First-principles data

YCd4O(BO3)3 in Cm by HSE06 -> volume 12 Å³ per atom; vs experiment: volume 11.94 Å³/atom (293 K, diffraction)
rhombohedral BiLaBa2O6 in R-3 by HSE06 -> volume 17 Å³ per atom